crystal & space group & system & theory & result & experiment \\
\hline
Mn$_{2}$Pt$_{5}$Zn & Pbam, orthorhombic & - & r2SCAN & largest atomic magnetic moment 4.05 μB; μ_0M_s 0.88 T; unsigned degree of spin polarisation at E$_{F}$ 19 %; FM stabilisation energy against the most favourable competing order 15 meV per magnetic atom & - \\
Ba$_{2}$InOsO$_{6}$ & Fm$\bar{3}$m, cubic & - & HSE06 & computed band gap 2.41 eV & - \\
magnesium arsenide & Ia$\bar{3}$, cubic & - & r2SCAN & mass density 3.15 g/cc; energy above the convex hull of competing phases -227 meV atom⁻¹; energy of cohesion 2.97 eV/atom & density 3.148 g/cm³ (Mn2O3 type) \\
Hf$_{2}$Zr$_{2}$N$_{3}$ & C2/m, monoclinic & - & r2SCAN & bulk elastic modulus 219 GPa & - \\
Ba3(BO3)P & P63/mmc & - & r2SCAN & rigidity modulus 30 GPa; tensile modulus 75 GPa & - \\
Sc$_{3}$Bi$_{2}$Te & C2/m, monoclinic & - & r2SCAN+rVV10 & ΔH$_{f}$ -1.02 eV/atom & - \\
powellite (calcium molybdate) & - & temperature: 300, mass of: Ca, mass: 87.6 & Boltzmann equation in the hybrid HSE06, with Ca's mass set to 87.6 & orientationally averaged κ$_{ph}$ at T = 300 K from the BTE with HSE06 force constants and an artificial mass for one element 2.86 W m-1 K-1; phonon thermal conductivity κ$_{ph}$ in the best heat-conducting direction at 300 K from HSE06 Boltzmann transport, with the mass of one atomic species altered 2.96 W m-1 K-1; phonon thermal conductivity κ$_{ph}$ in the lowest-κ direction at 300 K, from the Boltzmann equation with the HSE06 hybrid functional and a modified mass for one element 2.64 W m-1 K-1; lattice thermal conductivity anisotropy ratio κ$_{max}$/κ$_{min}$ at 300 K (BTE, HSE06, one element's mass changed) 1.12; directionally averaged lattice thermal conductivity of the isotopically pure crystal at 300 K from the Boltzmann transport equation using HSE06, with an altered atomic mass for one element 2.89 W m-1 K-1; average phonon linewidth-to-frequency ratio at 300 K from the HSE06 Boltzmann transport equation with the mass of one element altered 2.64 % & - \\
La$_{2}$Hf$_{2}$O$_{5}$S$_{2}$ & I4/mmm, tetragonal & - & an independent-particle absorption spectrum (r2SCAN, shifted to HSE06's gap) & computed absorption onset offset E$_{onset}$ − E$_{g}$ 0.70 eV; birefringence (λ = 589 nm) 0.022; refractive index at a wavelength of 589 nm 2.25 & - \\
ordered Ga$_{0.25}$Al$_{0.75}$As & P$\bar{4}$3m, cubic & - & G₀W₀@r2SCAN, with spin-orbit coupling where it matters, averaged at 300 K, over all directions & G₀W₀ mean hole effective mass m$_{h}$* 0.52 mₑ & - \\
Sc$_{6}$Te$_{2}$S(011) surface & P2$_{1}$/c, monoclinic & - & r2SCAN & workfunction 3.42 eV & - \\
Bi$_{2}$SeS$_{2}$ & R$\bar{3}$m, rhombohedral & - & strained cells' levels (r2SCAN, without spin-orbit coupling) & deformation potential constant for holes 3.2 eV & - \\
ordered Sr$_{0.75}$Ca$_{0.25}$TiO$_{3}$ & C2, monoclinic & - & r2SCAN & net magnetic moment μ 0.00 μB/atom & - \\
ordered Mg$_{0.5}$Zn$_{0.5}$S & P$\bar{4}$m2, tetragonal & - & AMSET without the carriers' screening of phonons (r2SCAN's bands fitted to HSE06's, with spin-orbit coupling) & n-type carrier mobility at 600 K computed with AMSET 55 cm2/V·s; maximum n-type power factor at 600 K (AMSET) 3.1 μW/(cm K²); Seebeck coefficient calculated with AMSET at 600 K and an electron concentration of 10¹⁹ cm⁻³ -203 uV/K; peak n-type ZT at 600 K with an assumed lattice thermal conductivity 0.16; second-best-axis μ$_{n}$ at 600 K computed with AMSET 55 cm2/V·s; 1/τ$_{POP}$ (electrons, pure crystal, 600 K) 123.5 per ps & - \\
Ag$_{3}$SbS$_{4}$ & Pmn2$_{1}$, orthorhombic & - & a photodiode's simulation (drift-diffusion, with HSE06's gap and carriers and r2SCAN's spectrum) & PD bandwidth 3.93 GHz; efficiency-bandwidth product 3.28 GHz; saturation photocurrent per unit area 617.6 A/cm²; QE at 980 nm 83 % & - \\
Sc$_{5}$N$_{4}$ & R$\bar{3}$m, rhombohedral & - & r2SCAN & ΔH$_{f}$ -1.94 eV/atom & - \\
Hf2MnZn & P4/mmm & - & r2SCAN & mass density 11.83 g/cc; energy above the convex hull of competing phases 50 meV atom⁻¹; energy of cohesion 4.52 eV/atom; total density of states (TDOS) at E$_{F}$ 0.48 per eV per atom & - \\
Pr5Pd2Bi & I4/mcm & - & r2SCAN+rVV10 & mass density 8.10 g/cc; energy above the convex hull of competing phases 34 meV atom⁻¹; total density of states (TDOS) at E$_{F}$ 0.90 per eV per atom & - \\
MgTa2O6 & Pc & - & r2SCAN+U & bulk elastic modulus 130 GPa & MgTa2O6 (P42/mnm): bulk modulus 205.8 GPa (powder, high-pressure synchrotron X-ray diffraction) \\
YMg$_{2}$In$_{3}$ & P4/mmm, tetragonal & spin-orbit: if heavy & phonons alone in r2SCAN, at 300 K & electron-phonon resistivity ρ$_{e}$-ph at T = 300 K 14.93 μΩ-cm; electronic mean free path ℓ at T = 300 K from r²SCAN, with any spin–orbit coupling correction included 12.7 nm & - \\
inverse spinel NFO & Imma, orthorhombic & - & r2SCAN+U & mean atomic volume 10.4 Å³/atom & - \\
TaRu$_{3}$ & Pm$\bar{3}$m, cubic & - & G₀W₀@r2SCAN & inelastic lifetime τ of 2 eV electrons in the G0W0 approximation 8.5 fs; electron inelastic mean free path λ at 2 eV in the G0W0 approximation 3.19 nm; electron inelastic mean free path λ at 5 eV in the G0W0 approximation 1.4 nm; τ$_{h}$ at 2 eV (G₀W₀) 3.8 fs; inelastic mean free path (IMFP) of 2 eV holes from G₀W₀ 1.7 nm & - \\
Ba3In2O6 & I4/mmm & gap: HSE06, wavelength: 532, thickness: 500 & r2SCAN with independent particles and HSE06's gap, at long wavelengths & index of refraction n(λ → ∞) at the independent-particle level 1.99; IPA birefringence Δn(0) in the static limit 0.030 & - \\
Ag$_{5}$Au$_{3}$S$_{4}$ & P1, triclinic & - & r2SCAN & net magnetic moment μ 0.00 μB/atom & - \\
C15 NaPt$_{2}$ & Fd$\bar{3}$m, cubic & - & r2SCAN & ΔH$_{f}$ -0.44 eV/atom & - \\
Sr$_{4}$CaSi$_{3}$ & I4/mcm, tetragonal & - & r2SCAN & mean atomic volume 31.4 Å³/atom & - \\
PbLa$_{2}$Te$_{4}$ & C2/m, monoclinic & - & derived from AMSET without the carriers' screening of phonons (r2SCAN's bands fitted to HSE06's, with spin-orbit coupling), and from the phonons' Boltzmann equation (r2SCAN+rVV10) & maximum figure of merit zT under electron doping at 300 K based on the computed lattice thermal conductivity 0.105 & - \\
NbVO$_{5}$(100) surface & Pnma, orthorhombic & - & r2SCAN+rVV10 & ionisation energy 8.56 eV & - \\
Bi$_{10}$Te$_{3}$ & R$\bar{3}$m, rhombohedral & temperature: 300 & Boltzmann equation in PET-MAD, on a structure that the potential relaxed and DFT didn't & average fractional linewidth Γ/ω at T = 300 K from the phonon BTE with an ML potential 2.14 %; proportion of lattice thermal conductivity due to interband phonon tunnelling at 300 K (Boltzmann transport, machine-learned interatomic potential) 10.60 %; MLIP-BTE ratio of four-phonon to total scattering for heat-conducting modes at T = 300 K 28.5 %; Λ$_{50}$ at 300 K (phonon BTE, MLIP) 12.5 nm & - \\
SrZn$_{2}$O$_{3}$ & Immm, orthorhombic & - & r2SCANh & ΔH$_{f}$ -2.08 eV/atom & - \\
ordered Cd$_{0.25}$Zn$_{0.75}$Te & P$\bar{4}$3m, cubic & - & r2SCAN+rVV10 & computed band gap 1.57 eV & - \\
Fe$_{4}$Zn & Fmmm, orthorhombic & - & r2SCAN, with independent particles & k (film, λ = 193 nm) 1.51; film RI at 193 nm 1.34; film thickness required to reach an optical density of 3 at 193 nm 73 nm & - \\
Zr$_{10}$Ga$_{3}$Bi$_{3}$ & P$\bar{6}$2m, hexagonal & - & the bands' velocities (r2SCAN, with PBEsol's spin-orbit correction) & Drude plasma frequency calculated with r2SCAN 2.40 eV & - \\